DFT results

VRh3Ga2 (#123) by PBEsol → V/N 13.3 A^3/atom
Nb2MnRu3 (P4/mmm) by r2SCAN → V/N 15.3 A^3/atom
TiPd2 (C2/m) by PBEsol (remark: doubtful: it relaxed to a cell whose proportions differ from the given one's by over 8%) → V/N 14.8 A^3/atom
BeCdSe2 (Pna21) by PBEsol → V/N 21.7 A^3/atom
ordered ScSbSe1.5S1.5 (#6) by r2SCAN+D3(BJ) → V/N 24.7 A^3/atom
Ti3MoRh2 (#123) by r2SCAN → V/N 15.0 A^3/atom
La2Rh2Ga (#64) by PET-OMat-S (machine-learned potential) → V/N 22.4 A^3/atom
KAgF5 (#12) by PBEsol → V/N 15.4 A^3/atom
ThNF (thorium nitride fluoride) (#166) by r2SCAN+SOC → V/N 15.7 A^3/atom
Cs5F4Cl (C2/m) by r2SCAN → V/N 30.0 A^3/atom
VNi5 (#12) by PBEsol → V/N 10.6 A^3/atom
Rb3LuSc2Po6 (#12) by PBEsol (remark: doubtful: it relaxed to a cell whose proportions differ from the given one's by over 8%) → V/N 36.1 A^3/atom
NbW4Mo (#38) by PET-OMat-S (machine-learned potential) → V/N 16.4 A^3/atom
Ta10Nb (#12) by r2SCAN → V/N 18.1 A^3/atom
Zr2VCo3 (#194) by PBEsol → V/N 13.8 A^3/atom
NiLi6 (#12) by PBEsol → V/N 15.7 A^3/atom
Ta8Pd (I4/mmm) by EAM (force field) → V/N 17.9 A^3/atom
Ni5O8 (C2/m) by PBEsol (remark: not the ground state; doubtful) → V/N 9.2 A^3/atom
Co5Al5Ga (#44) by MACE-MPA-0 (machine-learned potential) → V/N 12.4 A^3/atom
ordered In0.25Ga0.75As0.125P0.375Sb0.5 (#42) by PET-OMat-S (machine-learned potential) → V/N 27.1 A^3/atom
NaAg2TlSe2 (#164) by HSE06 → V/N 24.9 A^3/atom
ZrSiO4 (zirconium(IV) silicate) (#15) by r2SCAN → V/N 9.9 A^3/atom; vs experiment: ZrSiO4 (I41/amd): volume 10.90 Å³/atom (diffraction)
MoAl3Cu2 (#44) by PBEsol → V/N 13.7 A^3/atom
Mg2CrFeAl2O8 (Imm2) by PBEsol (remark: not the ground state) → V/N 9.9 A^3/atom
FeCoGa (#107) by PBEsol → V/N 11.5 A^3/atom
TlGeSbBr6 (P312) by PBEsol → V/N 34.9 A^3/atom
CoNi4 (#87) by PBEsol → V/N 10.4 A^3/atom
Zr2TiN (#194) by PBEsol → V/N 16.3 A^3/atom
PtTa2Se6 (#12) by r2SCAN+rVV10 → V/N 22.3 A^3/atom
CuAlSeTe (I212121) by HSE06 → V/N 24.7 A^3/atom
LiAg4Cu (#38) by HSE06 → V/N 16.5 A^3/atom
Zr2Nb (P4/nmm) by r2SCAN → V/N 21.5 A^3/atom